Calculated properties

Cd2SeTe [R3m], As substituting for Te, 1 in 7 by PBE+D3(BJ) (remark: doubtful: it includes the strain energy of another functional's geometry) => substitution energy 1.31 eV
hexagonal BP [P-6m2], 2D sheet, layer number N = 1 by LDA => calculated VBM–CBM gap 0.81 eV [measured: bulk BP (F-43m): band gap 2.0 eV (300 K)]
Li6SbAs [R-3m], (10-10) surface, 6.5 Å film by PBEsol => surface energy 0.72 J/m²
low cristobalite (O2Si), (001) slab, 7.1 Å thick layer by PBE0@PBE => CBM depth below vacuum 3.70 eV [measured: O2Si (amorphous): electron affinity 0.9 eV (300 K, approximate)]
trigonal tantalum niobium nitride (TaNbN) [P3m1], carbon replacing nitrogen, substitution level 1/9 by PET-OMAD-S (machine-learned potential) => substitution energy 1.01 eV
SbN, sheet by PBE => CBM depth below vacuum 3.07 eV
cubic potassium bismuth fluoride (KBiF6) [Ia-3], rubidium replacing potassium, substitution level 1/4 by PET-MAD-S 1.6+D3(BJ) (machine-learned potential) => substitution energy 0.01 eV
In2AlAs2Sb [Imm2], (100) surface, 8.7 Å film by PBE+D3 (remark: doubtful: it includes the strain energy of another functional's geometry) => surface energy 0.60 J/m²
wurtzite BeO [P63mc], (10-10) surface, 9.3 Å film by LDA => calculated VBM–CBM gap 5.76 eV [measured: bulk BeO (wurtzite, P63mc): band gap 10.6 eV]
rhombohedral gallium aluminum oxide (GaAl3O6) [R3], lead replacing gallium, substitution level 1/4 by PBE => a-axis lattice constant 4.941 angstrom, length of lattice vector c 13.33 angstrom, mean dopant-site bond length (CN = 6) 2.290 angstrom, lattice volume change on a per-atom basis 3.544 %
α-CuO6V2(100) surface, 10.0 Å thick layer by LDA => average nearest-neighbor distance 1.718 angstrom, separation of the film's two opposite outermost atomic planes 8.802 angstrom, minimum interatomic distance 1.652 angstrom
cubic strontium magnesium rhenium oxide (Sr2MgReO6) [Fm-3m], neutral missing magnesium atom, periodic cell with 40 atoms by PBEsol (remark: doubtful) => density of states N(E) averaged over approximately EF ± 0.4 eV 0.225 states/eV per atom, net spin magnetisation per cell 0.002 μB, largest single-site spin moment (m_max) 0.001 μB
cubic yttrium scandium fluoride (YScF6) [Fm-3m] by PBE (remark: doubtful: it includes the strain energy of another functional's geometry) => E_form -4.10 eV per atom
orthorhombic zirconium tin sulfide (ZrSnS4) [Imma] by PBE => bulk elastic modulus 36 GPa
AlN, sheet by r²SCAN => E_vac − E_VBM 5.56 eV
CdIn2O4 [I41/amd], Ga substituting for Cd, 1 in 4 by optB88-vdW => calculated widest DOS gap near the Fermi level EF 0.812 eV, calculated HOMO-LUMO gap 0.000 eV
monoclinic MoS2Se2Sn [Pm], 2D sheet, layer number N = 1 by PBE+D3(BJ) => vacuum work function 5.70 eV
rhombohedral Bi2SSeTe [R3m], 2D sheet, layer number N = 1 by PBE+D3(BJ) => average nearest-neighbor distance 2.940 angstrom, thickness excluding van der Waals radii 6.960 angstrom, a-axis lattice constant 4.151 angstrom
trigonal C2SiTa(11-20) surface [P3m1], 9.6 Å thick layer by PBEsol => vacuum work function 4.03 eV
trigonal indium aluminum nitride (InAl2N3) [P3m1], oxygen replacing nitrogen (site 4 of 6), substitution level 1/18 by PBEsol (remark: doubtful) => net spin magnetisation per cell 0.119 μB, largest single-site spin moment (m_max) 0.007 μB
rhombohedral lithium silver gold nitride (Li7AgAuN3) [R3m] by PBEsol (remark: doubtful: it includes the strain energy of another functional's geometry) => Li7Ag2N3–Li7Au2N3 mixing energy (R-3m endmembers as reference) -1.971 meV atom⁻¹
trigonal PbSeSn2Te2 [P3m1] by PBEsol => calculated smallest direct gap 0.180 eV
Sn2Ge7Si3 [P3m1] by GFN1-xTB (tight binding) => bulk elastic modulus 68 GPa
BiSb3Se4Te2, sheet by PBEsol => E_vac − E_VBM 5.62 eV